First-principles data

At the r²SCAN+rVV10 level, Sn2GeSi (P-4m2) (-0.5% biaxial strain in the (001) plane) shows an average volume per atom of 27.6 A^3/atom.
At the PET-MAD-S 1.6 (machine-learned potential) level, monoclinic intermetallic AlNi (C2/m, no. 12) shows an average volume per atom of 11.9 A^3/atom. Measurements on AlNi (Pm-3m) find a volume of 11.96 Å³/atom (diffraction).
At the PBE level, rhombohedral CuSbTe2 (R3m, no. 160) shows an average volume per atom of 32.6 A^3/atom.
According to LDA, wurtzite CdSe (P63mc) has an average volume per atom of 27.4 A^3/atom. In experiments on CdSe (P63mc), the volume is 28.05 Å³/atom (diffraction).
According to PET-MAD-S 1.6 (machine-learned potential), rhombohedral NiS has an average volume per atom of 13.7 A^3/atom. In experiments on NiS (R3m), the volume is 13.96 Å³/atom (diffraction).
According to PBE, tetragonal Nb4CrSi3 (niobium chromium silicide) (I4/mcm, no. 140) has an average volume per atom of 15.3 A^3/atom.
At the PBE level, cubic CuRu2P2I2 (F-43m, no. 216) shows an average volume per atom of 21.4 A^3/atom.
According to PET-OMAD-S (machine-learned potential), orthorhombic Pb3CdTe4 (lead cadmium telluride) (Imma, no. 74) has an average volume per atom of 31.9 A^3/atom.
According to PBE, RbTaO3 (R3m) has an average volume per atom of 13.7 A^3/atom. In the lab, RbTaO3 (C2/m) shows a volume of 16.53 Å³/atom (diffraction).
According to PBE, stishovite (SiO2) (P4_2/mnm, no. 136) has an average volume per atom of 8.0 A^3/atom. Experiment gives SiO2 (P42/mnm) a volume of 7.75 Å³/atom (diffraction).
At the LDA level, Ag3Cu3Sn2 (Pmm2) (+1.5% biaxial strain in the (100) plane) shows an average volume per atom of 15.8 A^3/atom.
According to SevenNet-l3i5 (machine-learned potential), 8H-ZnS (P6_3mc, no. 186) (-2% (0001) biaxial strain) has an average volume per atom of 19.7 A^3/atom. As measured, unstrained ZnS (8-layer polytype, P63mc) has a volume of 19.71 Å³/atom (diffraction).